Calculated properties

r²SCAN gives BiYO4 in P2/c, monoclinic an effective mass m_n* for electrons 2° away from the a axis of 0.31 m0, an effective mass of electrons at an angle of 2° to the normal of the ab plane of 0.52 m0 and a b-axis electron effective mass of 0.52 m0. r2SCAN+rVV10 gives Ba7SbSe5 in Cmcm a N_5d(E_F) of Ba in states/(eV·Ba atom) of 0.18, a N_5s(E_F) of Sb in states/(eV·Sb atom) of 0.005, a N_5p(E_F) of Sb in states/(eV·Sb atom) of 0.054 and a N_4p(E_F) of Se in states/(eV·Se atom) of 0.012. r²SCAN gives Hf2FeSb in P21/m a DOS(E_F) (with SOC) of 0.52 per eV per atom. r²SCAN predicts that Mg4RhIrSn2 in P-6m2 has an EFG V_zz (Rh) of -2.11 ×10²¹ V/m² and a (V_xx − V_yy)/V_zz at the Rh site of 0.00. r²SCAN predicts that Zr5TaRu4 in P4/mmm has a formation energy per atom of -0.54 eV atom⁻¹. r²SCAN predicts that Cr2NiRh5 in I4/mmm has a DOS at E_F of 1.10 per eV per atom. r²SCAN gives RbBa2IO6 in R-3 an electron effective mass m* of 0.63 m0. r²SCAN predicts that Ru2HfSc in P4/mmm, tetragonal has a worst-axis resistivity scaling figure of merit ρ_0 × λ of 10.8 ×10⁻¹⁶ Ω m². r²SCAN predicts that SnPt2Ni8 in C2/m, monoclinic has a number of electrons in occupied 3d states per Ni atom of 8.8, a DOS-weighted average of E − E_F over occupied Ni 3d states of -2.03 eV, a number of electrons in occupied 5d states per Pt atom of 9.0, a DOS-weighted average of E − E_F over occupied Pt 5d states of -3.95 eV, a number of electrons in occupied 5s states per Sn atom of 1.4 and a DOS-weighted average of E − E_F over occupied Sn 5s states of -8.92 eV. HSE gives TiZrO4 in P21/c, monoclinic a calculated direct band gap of 3.71 eV and a calculated fundamental gap including spin–orbit effects of 3.71 eV. Measurements on TiZrO4 (alloy, Pbcn) find a band gap of 3.65 eV (diffuse reflectance at room temperature). r2SCAN+U+rVV10 predicts that Fe2TlNaI8 in C2/m, monoclinic has an EFG V_zz (Na) of -0.145 ×10²¹ V/m², a (V_xx − V_yy)/V_zz at the Na site of 0.83, a modulus of the sodium nuclear quadrupole coupling e²Qq/h of 0.365 MHz, a max. NQR freq. (Na) of 0.202 MHz, an EFG V_zz (Tl) of -6.98 ×10²¹ V/m² and a (V_xx − V_yy)/V_zz at the Tl site of 0.74. r²SCAN predicts that BaTiRuO6 in P312 has a m* of holes parallel to the (001) plane of 2.3 m0. r2SCAN+rVV10 gives RbGeClF2 in P21/m, monoclinic an electron density-of-states effective mass of 3.5 m0, a N_c at 300 K of 1.7e+20 per cm³, an energy separation between the two lowest conduction bands of 0.31 eV, a hole eff. mass of 1.1 m0, a hole DOS mass m_dh of 3.3 m0 and a hole effective density of states (Nv) at 300 K of 1.5e+20 per cm³. r²SCAN predicts that Al12Mg16La in R3m, rhombohedral has a number of electrons in occupied 5d states per La atom of 3.1, a DOS-weighted average of E − E_F over occupied La 5d states of -2.23 eV, a number of electrons in occupied 4f states per La atom of 0.1, a DOS-weighted average of E − E_F over occupied La 4f states of -1.46 eV, a number of electrons in occupied 3p states per Al atom of 2.9 and a DOS-weighted average of E − E_F over occupied Al 3p states of -3.13 eV. r²SCAN gives PtHf4Ge in P4/mcc, tetragonal a real dielectric function ε_1(633 nm) of 2.0 and an ε″(633 nm) of 19. r2SCAN shifted to the HSE06 gap predicts that Pt3Zn2O8 in C2/m, monoclinic has a principal refractive index at 589 nm (5° from a) of 2.38, a b-axis refractive index at 589 nm of 2.58 and a RI at 589 nm (close to the ab-plane normal) of 2.67. r²SCAN predicts that CoCrTi2 in Fm-3m, cubic has a bare conduction-electron plasma energy E_p of 4.89 eV, an energy of the lowest plasmon mode of 15.90 eV, a localised surface plasmon Q factor (−ε_1/ε_2) for 633 nm light of 0.21, a solar absorptivity of the opaque material of 43 %, a luminous transmittance of a 10 nm thick film of 25 % and an average imaginary part of the interband relative permittivity (800–2500 nm) of 31. r²SCAN gives YRh4In in F-43m a bare conduction-electron plasma energy E_p of 3.71 eV, an energy of the lowest plasmon mode of 10.09 eV, a localised surface plasmon Q factor (−ε_1/ε_2) for 633 nm light of 0.49, a solar absorptivity of the opaque material of 32 %, a luminous transmittance of a 10 nm thick film of 17 % and an average imaginary part of the interband relative permittivity (800–2500 nm) of 57. r2SCAN+rVV10 predicts that Cs3NdPm2Te6 in C2/m has a nearest-neighbour bond length d(Pm–Te) of 3.17 angstrom, a nearest-neighbour bond length d(Nd–Te) of 3.19 angstrom and a nearest-neighbour bond length d(Cs–Te) of 3.78 angstrom. r2SCAN+U predicts that Cu2Mg3As3O12 in C2/c, monoclinic has a volume per atom of 11.9 Å³ per atom. r2SCAN+rVV10 gives RhPt2O6 in C2/m, monoclinic a hole DOS mass m_dh of 2.4 m0, a hole effective density of states (Nv) at 300 K of 9.3e+19 per cm³ and a splitting between the top valence band and the next same-spin band of 0.05 eV. r2SCAN+U predicts that TiCrF6 in P-1, triclinic has a convex hull distance ΔE_hull of 0.0 meV atom⁻¹ and a calculated density of 3.55 g/cm^3. r²SCAN predicts that Ti2Fe3Sn in P63/mmc has a bare conduction-electron plasma energy E_p of 2.46 eV, a minimum unscreened plasma energy over polarizations of 2.13 eV, an energy of the lowest plasmon mode of 17.11 eV, a localised surface plasmon Q factor (−ε_1/ε_2) for 633 nm light of 0.11, a solar absorptivity of the opaque material of 40 % and a luminous transmittance of a 10 nm thick film of 22 %. HSE predicts that N2H8MnF6 in P63mc, hexagonal has a calculated direct band gap of 5.70 eV.